First-principles data

crystal & symmetry & case & functional & average volume per atom [Å³ per atom] & expt. \\
\hline
magnesium scandium sulfide thiospinel & - & starting from the I-42d structure & DFT-r2SCAN & 21.7 & volume = 21.43 Å³/atom (diffraction) \\
trigonal Sn2SSe3 & No. 156 & - & PBE+D3(BJ) & 24.7 & - \\
tetragonal Hg2SeTe & No. 115 & - & Stillinger-Weber (force field) & 30.8 & - \\
rhombohedral AlBN2 & No. 160 & biaxial ε∥ = +0.5%, (0001) plane & PET-MAD-S 1.6 (machine-learned potential) & 8.2 & - \\
monoclinic AlIn5N6 & No. 8 & - & GFN1-xTB (tight binding) & 16.5 & - \\
hexagonal GaInSe2 & No. 187 & - & PBE+D3(BJ) & 26.7 & - \\
trigonal AlInAsSb & No. 156 & -2% axial strain in the [11-20] direction & MACE-MPA-0 (machine-learned potential) & 29.2 & - \\
monoclinic GeSi3C4 & No. 6 & - & GFN1-xTB (tight binding) & 15.0 & - \\
hexagonal Cu10HfSr & No. 191 & - & SevenNet-l3i5 (machine-learned potential) & 14.8 & - \\
3R-WS2 & R3m & - & rev-vdW-DF2 & 18.0 & volume = 17.74 Å³/atom (diffraction) \\
CaF2-type nickel disilicide & - & biaxial ε∥ = +1%, (001) plane & BLYP & 14.4 & unstrained NiSi2 (Fm-3m): volume = 13.17 Å³/atom (diffraction) \\
δ-titanium(II) hydride & - & at 4.5 gigapascals & BLYP & 7.2 & TiH2 (Fm-3m) at ambient pressure: volume = 7.25 Å³/atom (diffraction) \\
hexagonal diplatinum silicide & No. 194 & at 6 gigapascals & DFT-PBEsol & 14.2 & Pt2Si (I4/mmm) at ambient pressure: volume = 15.49 Å³/atom (diffraction) \\
CdI2-type magnesium diiodide & - & - & PET-OMAD-S+D3(BJ) (machine-learned potential) & 31.0 & volume = 34.18 Å³/atom (150 K, diffraction) \\
monoclinic Ge2SiN4 & No. 6 & - & PET-OMat-S (machine-learned potential) & 12.0 & - \\
orthorhombic SnMnCs2Te4 & No. 70 & +1.2% axial strain in the [010] direction & MACE-MPA-0 (machine-learned potential) & 44.7 & unstrained SnMnCs2Te4 (Fddd): volume = 41.67 Å³/atom (diffraction) \\
orthorhombic W2CrCN2 & No. 38 & - & DFT-PBEsol & 9.5 & - \\
ferroelectric orthorhombic hafnium(IV) oxide & - & - & DFT-PBEsol & 11.0 & HfO2 (P21/c): volume = 11.53 Å³/atom (diffraction) \\
cubic molybdenum(IV) telluride & No. 205 & - & AM05 & 24.5 & MoTe2 (P63/mmc): volume = 24.96 Å³/atom (diffraction) \\
monoclinic Ta3WN4 & No. 10 & - & PET-OMat-S (machine-learned potential) & 10.7 & - \\
Ca3Ru2 & P4132 & - & SevenNet-l3i5 (machine-learned potential) & 23.6 & - \\
cubic SrCs3 & No. 221 & - & DFT (LDA) & 77.8 & - \\
monoclinic Ti3ZrSi3Ge & No. 6 & biaxial ε∥ = +1.2%, (001) plane & MACE-MPA-0 (machine-learned potential) & 16.0 & - \\
hexagonal niobium monophosphide & No. 187 & - & DFT-PBE & 16.1 & - \\